{"formula": "HfN4Ti3", "sg": "C2/m", "case": "(010)-oriented surface, 4.6 Å film", "xc": "PBE", "electronic density of states near the Fermi level (within about 0.2 eV) [states/eV per atom]": 0.603}
{"formula": "VMoN2", "sg": "P-3m1", "xc": "r2SCAN", "a-axis lattice constant [Å]": 2.805, "length of lattice vector c [Å]": 5.469, "volumetric mass density [g cm⁻³]": 7.795, "mean NN distance [Å]": 2.091, "closest atom–atom distance [Å]": 2.061}
{"formula": "AsGe2P", "sg": "Cm", "case": "two-dimensional crystal, 2 layers", "xc": "PBE+D3(BJ)", "remark": "doubtful", "electron affinity (EA) [eV]": 3.91}
{"formula": "CoNiSi4", "sg": "R-3m", "case": "neutral Ni vacancy (VNi), 24-atom cell, from the pure elements", "xc": "PBEsol", "defect formation enthalpy ΔHf [eV]": 2.84}
{"formula": "BiBrO4Sc2", "sg": "P4/mmm", "case": "(101)-oriented surface, 7.2 Å film", "xc": "PBE", "VBM depth below vacuum [eV]": 5.39}
{"formula": "Mn2NdSi2", "sg": "I4/mmm", "case": "(100)-oriented surface, 3.9 Å film", "xc": "PBEsol", "work function φ [eV]": 3.88}
{"formula": "nantokite (copper(I) chloride)", "case": "(110)-oriented surface, 11.2 Å film", "xc": "LDA", "remark": "doubtful: it includes the strain energy of another functional's geometry", "surface energy γ [J/m^2]": 0.09}
{"formula": "AgCa", "case": "(001) surface slab, about 14 Å thick", "xc": "PBEsol", "work function φ [eV]": 3.12}
{"formula": "NbS4Sn", "case": "Sn-site Al (AlSn) in a sheet, 16.7% Al", "xc": "LDA", "remark": "doubtful", "electronic density of states near the Fermi level (within about 0.4 eV) [states/eV per atom]": 0.291}
{"formula": "AlBiCo2", "sg": "P21", "case": "(001)-oriented surface, 5.0 Å film", "xc": "PBE", "mean NN distance [Å]": 2.423, "distance between the top and bottom atomic planes of the slab [Å]": 4.492, "closest atom–atom distance [Å]": 2.334}
{"formula": "InS (indium monosulfide)", "case": "S-site P (PS) in a sheet, 25% P", "xc": "r2SCAN", "remark": "doubtful", "VBM depth below vacuum [eV]": 6.07}
{"formula": "AlGaS3", "sg": "C2/m", "case": "(001)-oriented surface, 6.9 Å film", "xc": "HSE06@PBE", "electron affinity (EA) [eV]": 4.49}
{"formula": "LiZr", "sg": "P4/nmm", "xc": "PET-OMAD-S (machine-learned potential)", "enthalpy of formation [eV per atom]": 0.10}
{"formula": "N3Sc2Y", "sg": "C2/m", "case": "(010)-oriented surface, 14.8 Å film", "xc": "r2SCAN", "electron affinity (EA) [eV]": 2.42}
{"formula": "Cu3InO2", "sg": "R-3m", "case": "neutral Cu vacancy (VCu), 24-atom cell, from the pure elements", "xc": "PBE+rVV10L", "remark": "doubtful: it includes the strain energy of another functional's geometry", "defect formation enthalpy ΔHf [eV]": 0.02}
{"formula": "FeMnV2", "sg": "P4/mmm", "xc": "PBEsol", "a-axis lattice constant [Å]": 2.839, "length of lattice vector c [Å]": 5.651}
{"formula": "CdO2Zn", "sg": "Cm", "case": "Zn-site Mn (MnZn), under +3% of biaxial strain in the (10-10) plane (on the ordered crystal's own axes), 25% Mn", "xc": "PBE", "a-axis lattice constant [Å]": 5.731, "b-axis length [Å]": 3.520, "length of lattice vector c [Å]": 6.119, "avg. dopant–NN distance (4 neighbors) [Å]": 2.050, "atomic volume change ΔΩ/Ω0 [%]": 0.384}
{"formula": "AlN2W", "sg": "P3m1", "xc": "PBE", "electronic density of states near the Fermi level (within about 0.4 eV) [states/eV per atom]": 0.557}
{"formula": "As3Ga2In2Sb", "sg": "R3m", "case": "Ga-site Fe (FeGa) (site 2 of 2), 1 in 8", "xc": "MACE-MPA-0 (machine-learned potential)", "substitution energy E_sub [eV]": 1.59}
{"formula": "anatase (titanium dioxide)", "case": "(110)-oriented surface, 5.3 Å film", "xc": "PBEsol+U", "electron affinity (EA) [eV]": 4.01, "observed": "TiO2 (anatase, I41/amd): electron affinity = 3.9 eV"}
{"formula": "SiGeO4", "sg": "F-43m", "xc": "MACE-MPA-0 (machine-learned potential)", "atomic volume [Å3/atom]": 19.2}
{"formula": "InN2Sc", "sg": "I41/amd", "case": "(001)-oriented surface, 9.1 Å film", "xc": "LDA", "surface energy γ [J/m^2]": 1.23}
{"formula": "GaInPSb", "sg": "P3m1", "xc": "PBEsol", "atomic volume [Å3/atom]": 26.9}
{"formula": "HfO2 (hafnia)", "sg": "P42/nmc", "case": "(100)-oriented surface, 8.9 Å film", "xc": "PBE", "remark": "doubtful: it includes the strain energy of another functional's geometry", "surface energy γ [J/m^2]": 1.43}
{"formula": "cubic Laves phase LuAl2", "sg": "Fd-3m", "case": "neutral H interstitial, 24-atom cell, Al-rich", "xc": "MACE-MPA-0 (machine-learned potential)", "defect formation enthalpy ΔHf [eV]": 0.08}
{"formula": "BiSSbTe2", "sg": "C2/m", "case": "(010)-oriented surface, 8.4 Å film", "xc": "LDA", "remark": "doubtful: it includes the strain energy of another functional's geometry", "surface energy γ [J/m^2]": 0.38}
{"formula": "BeCo2Ti", "sg": "Fm-3m", "xc": "PBEsol", "electronic density of states near the Fermi level (within about 0.4 eV) [states/eV per atom]": 0.312}
{"formula": "NbW2", "sg": "Cmmm", "xc": "PET-OMat-S (machine-learned potential)", "enthalpy of formation [eV per atom]": -0.03}
{"formula": "Co2SnV", "sg": "Fm-3m", "case": "(110)-oriented surface, 4.2 Å film", "xc": "PBEsol", "surface energy γ [J/m^2]": 1.54}
{"formula": "GaIn3P4", "sg": "Amm2", "case": "P-site Se (SeP) (next to 2 Ga and 2 In), under +2.25% of biaxial strain in the (001) plane, 1 in 16", "xc": "LDA", "computed gap between the highest occupied and lowest unoccupied levels [eV]": 0.000}
{"formula": "4H-tin disulfide", "sg": "P63mc", "xc": "HSE06+D3(BJ)", "computed smallest valence-to-conduction band gap at the same k-point [eV]": 2.246, "observed": "SnS2 (P-3m1): smallest direct gap = 2.88 eV (optical measurement)"}
{"formula": "B4 magnesium oxide", "case": "(10-10)-oriented surface, 11.4 Å film", "xc": "LDA", "electron affinity (EA) [eV]": 2.91, "observed": "MgO (Fm-3m): electron affinity = 1.2 eV"}